First-principles data

Crystal  Space group  System  Theory  Result  observed
ZrO2  C2/m  on the lattice of TiO2  PBEsol0  calculated band gap 6.20 eV  unstrained ZrO2 (P21/c): band gap = 5.5 eV
WSeTe  -  sheet, +4.8% biaxial strain in its plane  DFT-r2SCAN  lowest optical phonon frequency at Γ (imaginary shown as negative) 134.9 cm⁻¹  -